rev-vdW-DF2 run on half-Heusler PtSbSc finished: V/N = 21.4 A^3/atom
DFT (PBE) run on orthorhombic ordered Hf0.5Zr0.5MoN2 (space group Pmm2, #25), in the unit cell of HfZrTi2N4 finished: density of states N(E) averaged over approximately EF ± 0.2 eV = 0.561 states/eV per atom
hybrid DFT (HSE06) run on trigonal ordered SnS0.5SeTe0.5 (space group P3m1, #156) finished: computed band-gap energy = 0.00 eV
DFT (PBEsol) run on trigonal rubidium silver iodide Rb2AgI3 (space group P-3m1, #164) finished: V/N = 39.2 A^3/atom; vs expt.: Rb2AgI3 (Pnma): volume = 41.90 Å³/atom (diffraction)
MACE-MPA-0 (machine-learned potential) run on rock-salt ClRb, at 1.5 gigapascals finished: V/N = 34.3 A^3/atom; vs expt.: ClRb (Fm-3m) at ambient pressure: volume = 35.63 Å³/atom (diffraction)
rev-vdW-DF2 run on Ti2WMoTe8 (space group P-6m2) finished: length of lattice vector a = 3.637 Å, lattice constant c = 27.58 Å, mass per unit volume = 7.337 g/cm³, average distance from each atom to its closest neighbor = 2.762 Å, shortest Ti–neighbor distance in the first coordination shell = 2.767 Å, maximum first-shell Ti–neighbour separation r_max = 2.768 Å
DFT (PBEsol) run on rhombohedral zirconium tungsten titanium carbide ZrWTi2C4 (space group R-3m, #166), +1.5% (0001) biaxial strain finished: strain perpendicular to the (0001) plane = -0.967 %
WC run on trigonal ordered Cd0.25Zn0.75S (space group P3m1, #156) finished: computed band-gap energy = 1.44 eV; vs expt.: Cd0.25Zn0.75S (alloy, P63mc): band gap = 3.2 eV (film, optical absorption)
DFT-LDA run on rhombohedral magnesium bismuth hafnium oxide MgBi2HfO6 (space group R3, #146), in the unit cell of MgBi2TiO6 finished: average distance from each atom to its closest neighbor = 2.057 Å, average Hf-site bond length (6 nearest neighbors) = 2.038 Å
DFT-LDA run on monoclinic Ba2LaO6Sb (space group C2/m, #12) finished: computed band-gap energy = 3.94 eV
DFT (PBE) run on SSeW, 2D slab, uniaxial strain of +1.5% parallel to the shortest primitive vector finished: harmonic mean of the directional hole effective masses = 0.432 m_e, E_strain = 2.519 meV atom⁻¹, uniaxial stress as force per unit width (positive for tension) = 1.808 N/m
PET-OMat-S (machine-learned potential) run on monoclinic yttrium scandium nitride YSc2N3 (space group C2/m, #12) finished: V/N = 12.6 A^3/atom
DFT (PBE) run on BaSnO2Se (space group P4/mmm) finished: V/N = 20.0 A^3/atom
HSE06@PBE run on K3ClBr2 (space group P-6m2), P-6m2 order with 19% unlike pairs finished: computed band-gap energy = 5.52 eV
rev-vdW-DF2 run on orthorhombic Ge3O6S (space group Cmcm, #63), at 2 gigapascals finished: maximum first-shell Ge–neighbour separation r_max = 2.241 Å, volume change = -4.575 %
DFT (PBEsol) run on 2H-CuO2Sc (space group P6_3/mmc, #194), +2.4% (10-10) biaxial strain finished: lowest zone-center optical phonon frequency (negative if imaginary) = 62.04 cm⁻¹
DFT (PBE) run on monoclinic sodium gold bromide NaAuBr3 (space group C2/m, #12), shear strain of +2.25% between the [001] and [010] directions finished: E_strain = 0.203 meV atom⁻¹, shear stress = 0.101 GPa
hybrid DFT (HSE06) run on Pb6SiO8 (space group P63mc) finished: computed band-gap energy = 3.27 eV
DFT (PBEsol) run on tetragonal ordered Sc0.6Ga0.4N (space group I4/mmm, #139) (remark: doubtful: the gap is so narrow that the bands may be crossed or inverted) finished: computed minimum direct energy gap = 0.144 eV
DFT (PBEsol) run on orthorhombic iron cobalt lead carbide Fe3Co3Pb2C2 (space group Pmmm, #47) finished: V/N = 11.5 A^3/atom
PBEsol+D3(BJ) run on MgZnO2 (space group R3m), +1.2% biaxial strain in the (0001) plane (remark: doubtful) finished: harmonic mean of the directional hole effective masses = 0.692 m_e
DFT (r2SCAN) run on W4S7Se (space group Pm) finished: computed band-gap energy = 0.97 eV
DFT (PBE) run on RuNiSi4 (space group R-3m), at 2.5 GPa finished: V/N = 14.1 A^3/atom
DFT (PBE) run on Mo6SiAs (space group Pm-3) finished: enthalpy of formation = -0.17 eV per atom
PBE+D3(BJ) run on In3Al2As3P2 (space group R3m) finished: harmonic mean of the directional hole effective masses = 0.139 m_e
DFT-LDA run on gallium sulfide GaS, 2D slab finished: computed minimum direct energy gap = 2.323 eV
PBE+D3(BJ) run on AlCl3 (space group C2/m), -1.5% biaxial strain in the (001) plane (remark: without LO-TO splitting) finished: ω_max(Γ) = 452 cm⁻¹
MACE-MPA-0 (machine-learned potential) run on hexagonal ordered W2Ga0.5Al0.5C (space group P-6m2, #187) finished: enthalpy of formation = 0.00 eV per atom
DFT (PBE) run on monoclinic BOs2Sb (space group P2_1, #4) finished: average distance from the Os site to the atoms in its nearest-neighbour shell = 2.193 Å
RPBE run on orthorhombic ordered Hf0.25Zr0.75O2 (space group Pmm2, #25), under uniaxial strain of -1.6% in the [010] direction finished: electron effective mass m* = 0.84 m_e
DFT (r2SCAN) run on monoclinic BiS3Sb (space group C2, #5), +2.4% (100) biaxial strain finished: computed band-gap energy = 1.49 eV
DFT (PBE) run on rhombohedral iron cobalt lead silicide Fe2Co4PbSi (space group R-3m, #166), -1% (0001) biaxial strain finished: strain perpendicular to the (0001) plane = 1.395 %